CdMnTe2 (space group Cm) (+2% biaxial strain in the (001) plane) was studied in r²SCAN, where its unit-cell parameter a equals 8.020 Å, its b-axis lattice constant equals 4.667 Å, its lattice constant c equals 7.779 Å, its ρ equals 5.130 g/cc, its mean NN distance equals 2.779 Å and its shortest Te–X distance (X in the first shell) equals 2.743 Å.
Within DD-RSH-CAM, C13H16Ru (space group P-1, No. 2) (external pressure of 2 GPa) is found to have a calculated energy gap of 5.39 eV.
MgAsP (space group C222, No. 21) (+0.75% shear, axes [001] and [010]) was studied in DSH, where its strong-absorption onset (α = 10 μm⁻¹) equals 2.752 eV, its reflectance R at λ = 589 nm equals 29.61 %, its index of refraction n for 589 nm light equals 3.387, its optical constant k at λ = 589 nm equals 0.056, its index of refraction n for 193 nm light equals 1.913 and its optical constant k at λ = 193 nm equals 2.416.
ZrInAl2 (space group P4/mmm, No. 123) was studied in HSEsol+SOC, where its elastic tensor component C33 equals 185.6 GPa, its elastic tensor component C44 equals 53.84 GPa, its ν_VRH equals 0.291, its longitudinal wave velocity of the polycrystalline aggregate equals 5.408 km s⁻¹, its aggregate shear-wave velocity VS equals 2.935 km s⁻¹ and its elastic Debye temperature θD equals 369.7 K.
Ru3Ag2Co7 (space group P3m1, No. 156) was studied in r²SCAN-L, where its mean density of states in a window of roughly ±0.4 eV centred on EF equals 0.945 states/eV per atom, its spin polarization ratio near the Fermi energy equals -33.32 % and its maximum local spin moment equals 1.755 Bohr magnetons.
CH4N2S (thiourea) (space group P2_1/c, No. 14) (external pressure of 4 GPa) was studied in HSE06+D3, where its unit-cell parameter a equals 3.672 Å, its b-axis lattice constant equals 6.587 Å, its lattice constant c equals 13.04 Å, its ρ equals 1.608 g/cc, its mean NN distance equals 1.138 Å and its shortest S–X distance (X in the first shell) equals 1.613 Å. Experiment gives CH4N2S (P21/c) a = 4.237, b = 7.145, c = 13.009 Å (300 K, synchrotron X-ray powder diffraction, on the paper's own axes). Experiment gives CH4N2S (P21/c) at ambient pressure a density of 1305 kg/m³ (293 K).
LuCl3 (space group Pmmn) was studied in HSE06+D3, where its ρ equals 4.107 g/cc, its mean NN distance equals 2.612 Å, its unit-cell parameter a equals 3.517 Å, its b-axis lattice constant equals 6.976 Å, its lattice constant c equals 9.271 Å and its average nearest-neighbor distance at the 6-coordinate Lu site equals 2.614 Å. In experiments on LuCl3 (C2/m), the density is 3.98 g/cm³ (given as specific gravity).
Na6H4ClF (space group C2/m) was studied in PET-MAD-S 1.6 (machine-learned potential), where its B0 equals 23 GPa.
Within vdW-DF, Al3GaO4 (space group C2) is found to have a calculated energy gap of 2.60 eV.
Hf3Zr2In3 (space group Immm) was studied in MACE-MPA-0 (machine-learned potential), where its lowest Γ-point phonon frequency excluding acoustic modes (imaginary reported as negative) equals 70.06 cm-1.
Zr5Te4 (space group I4/m) was studied in CHGNet 0.3.0 (machine-learned potential), where its mean atomic volume equals 25.8 Å³ per atom. As measured, Zr5Te4 (I4/m) has a volume of 24.74 Å³/atom (293 K, diffraction).
Within HSE, wolframite-type iron vanadate is found to have a net magnetic moment μ of 0.83 μB/atom.